Computed values

PBE0 run on Na6Si3OS8 [P21/c] finished: volume = 22 Å³ per atom
BEEF-vdW run on BaB₆ [Pm3̄m, no. 221] finished: volume = 11 Å³ per atom; vs observed: volume = 11.11 Å³/atom (diffraction)
BLYP run on La₂MgTiO₆ [P2₁/c, no. 14] finished: volume = 13 Å³ per atom; vs observed: volume = 12.10 Å³/atom (diffraction)
r2SCAN run on alpha-Bi₂O₃ finished: volume = 17 Å³ per atom; vs observed: volume = 16.47 Å³/atom (diffraction)
vdW-DF2 run on PdGa [P2₁3, no. 198] finished: volume = 18 Å³ per atom; vs observed: volume = 14.68 Å³/atom (295 K, diffraction)
revPBE run on CsDyZnTe₃ [Cmcm, no. 63] finished: volume = 40 Å³ per atom; vs observed: volume = 35.46 Å³/atom (153 K, diffraction)
vdW-DF-cx run on Ca₁₀Ge₁₆B₆O₅₁ [Pba2, no. 32] finished: volume = 11 Å³ per atom
B3LYP run on cubic Laves phase LaRu₂ finished: volume = 20 Å³ per atom; vs observed: volume = 19.05 Å³/atom (diffraction)
rev-vdW-DF2 run on PrPt [Pnma, no. 62] finished: volume = 24 Å³ per atom
MS2 run on K₂S [Fm3̄m, no. 225] finished: volume = 34 Å³ per atom; vs observed: volume = 33.65 Å³/atom (diffraction)
r2SCAN0 run on ScNi [Pm3̄m, no. 221] finished: volume = 15 Å³ per atom; vs observed: volume = 15.94 Å³/atom (diffraction)
rev-vdW-DF2 run on alpha-Cd₃P₂ finished: volume = 24 Å³ per atom; vs observed: Cd3P2 (Pn-3m): volume = 22.25 Å³/atom (diffraction)
HSE06+D3 run on CsPbI₂Br [Pnma, no. 62] finished: volume = 43 Å³ per atom; vs observed: CsPbI2Br (P21/m): volume = 48.16 Å³/atom (295 K, diffraction)
RPBE run on K₂EuGeSe₅ [P2₁/c, no. 14] (remark: it relaxed far from the starting structure) finished: volume = 33 Å³ per atom; vs observed: volume = 29.22 Å³/atom (167 K, diffraction)
vdW-DF-cx run on orthorhombic Ag₂SO₄ [Fddd, no. 70] finished: volume = 14 Å³ per atom; vs observed: volume = 13.40 Å³/atom (diffraction)
r2SCAN+D3 run on Y-CsSnI₃ finished: volume = 44 Å³ per atom; vs observed: volume = 43.59 Å³/atom (300 K, diffraction)